At the SevenNet-0 (machine-learned potential) level, SnPbGe2 in Cc shows a volume per atom of 32 Å3/atom.
At the PET-MAD-S 1.6 (machine-learned potential) level, Zn2GaAl in C2/m shows a volume per atom of 15 Å3/atom.
At the HISS+SOC level, Hf2WAl2Ga in C2/m shows a theoretical E_gap of 0.0 eV.
At the DFT (LDA) level, Mg2HgZnS4 in P3m1 shows a theoretical smallest direct gap of 0.995 eV.
According to hybrid DFT (HSE06), BaMg2Au2 in I4/mmm (+1.5% [001] uniaxial strain, lateral dimensions fixed) has a theoretical E_gap of 0.0 eV.
At the DFT (r2SCAN) level, ScTiSnN in P-3m1 shows a bulk modulus B0 of 131 GPa.
At the DFT (r2SCAN) level, L10 FePd in P4/mmm shows a magnetic moment of 1.7 μB/atom. Measurements on FePd (alloy, Fm-3m) find a saturation moment per atom of 1.685 μB (magnetic induction).
At the r2SCAN+SOC level, Ti2TaSn in P42/mmc (+1% isotropic strain within the (001) plane) shows a volume per atom of 18 Å3/atom.
According to rVV10, C16H15 in P-1 (remark: doubtful) has an electron effective mass m* of 1.85 m0.
According to hybrid DFT (HSE06), HfNbMoS6 in R3 (remark: not the ground state) has a mean density of states in a window of roughly ±0.2 eV centred on EF of 0.072 states/eV per atom, a spin polarization near the Fermi level of 57.89 % and a highest spin magnetic moment among all atomic sites of 2.060 μ_B.
At the DFT (PBEsol) level, Cr5Ir in P4/mmm (-3% isotropic strain within the (100) plane) shows a volume per atom of 11 Å3/atom.
According to hybrid DFT (HSE06), cubic Laves phase YCo2 has a mean density of states in a window of roughly ±0.2 eV centred on EF of 0.372 states/eV per atom, a spin polarization near the Fermi level of -45.86 % and a highest spin magnetic moment among all atomic sites of 1.470 μ_B.